| crystal | symmetry | lab value | method | remark | result |
|---|---|---|---|---|---|
| Ir6MoNb | P-6m2, #187 | - | DFT (r2SCAN) | - | DOS at E_F with SOC 0.46 per eV per atom |
| NiS6F2 | C2/m | - | r²SCAN+rVV10 | - | hole effective mass m_h* at 3° to the [10−1] axis 0.83 mₑ; hole eff. mass (20° from ab-plane normal) 2.0 mₑ; b-axis hole mass m_h,b 4.3 mₑ |
| LaAs2P | Pm | - | DFT (r2SCAN) | - | zz component of the La electric-field-gradient tensor in its principal axis system 8.79 ×10²¹ V/m²; EFG asymmetry parameter η at the La site 0.96; absolute value of eQV_zz/h at the lanthanum nucleus 43.8 MHz; highest La NQR frequency 8.46 MHz; zz component of the P electric-field-gradient tensor in its principal axis system 12.6 ×10²¹ V/m²; EFG asymmetry parameter η at the P site 0.12 |
| Ca4OCl6 | P63mc, #186 | - | DFT (r2SCAN) | - | shear modulus of elasticity 18.7 GPa; Young's modulus (Y) 49.1 GPa; transverse contraction ratio 0.32; crystallographic density D_x 2.66 g/cm3; K 44.6 GPa; elastic anisotropy (universal index) 0.11 |
| GdSr3Sb3 | Cc, #9 | - | r²SCAN+rVV10 | - | conduction-band effective mass 1.30 mₑ |
| LaYRu | I4mm | - | r²SCAN+rVV10 | - | spectral reflectance R(λ) at 450 nm 50 %; spectral reflectance R(λ) at 550 nm 51 %; spectral reflectance R(λ) at 633 nm 52 %; spectral reflectance R(λ) at 650 nm 52 % |
| AuAgPd2Ca4 | R-3m, #166 | - | DFT (r2SCAN) | - | average imaginary part of the interband relative permittivity (800–2500 nm) 18 |
| CuLuS2 | P3m1, #156 | - | DFT (r2SCAN) | - | m_e* (DOS) 2.2 mₑ; effective density of states at the conduction band edge at 300 K 8.3e+19 per cm³; energy difference between the first and second conduction bands 1.99 eV; effective mass (holes) 0.72 mₑ; hole density-of-states effective mass 1.2 mₑ; N_v at 300 K 3.5e+19 per cm³ |
| RbTlPb2F6 | Amm2 | - | DFT (r2SCAN) | - | cell volume per atom 20.7 A^3/atom |
| ScAu2O4 | C2/c, #15 | - | DFT (r2SCAN) | - | linear pressure coefficient of E_g -2.1 meV/GPa; theoretical change in band gap per unit volumetric strain 0.35 eV; theoretical volume deformation potential of the minimum direct band gap 0.66 eV; logarithmic volume derivative of the magnetic moment 0.20; K 164 GPa |
| CeLaSe2S | Cmcm, #63 | - | r²SCAN+rVV10 | - | shortest Ce–S distance 2.78 Å; shortest La–S distance 2.85 Å; shortest Ce–Se distance 2.97 Å |
| C12H18F4O6 | P21212 | - | hybrid DFT (HSE06) | - | theoretical direct band gap 7.07 eV; bandgap calculated with spin–orbit coupling (SOC) 7.04 eV |
| PrZr2F11 | Ibam | - | hybrid DFT (HSE06) | 4f levels left out | theoretical band gap 8.31 eV |
| AgYSrBr6 | P-31c, #163 | - | r²SCAN+rVV10 | - | theoretical band gap 3.78 eV |
| pyrochlore Ti2Tb2O7 | - | C11 = 349.7 GPa (single crystal, 300 K, resonant ultrasound spectroscopy), C12 = 134.5 GPa (single crystal, 300 K, resonant ultrasound spectroscopy), C44 = 97.2 GPa (at room temperature, by resonant ultrasound spectroscopy, on a single crystal) | DFT (r2SCAN) | - | elastic stiffness constant C11 364 GPa; elastic stiffness constant C12 129 GPa; elastic stiffness constant C44 108 GPa |
| GaWTi2 | P4/mmm, #123 | - | DFT (r2SCAN) | - | theoretical band gap 0.00 eV |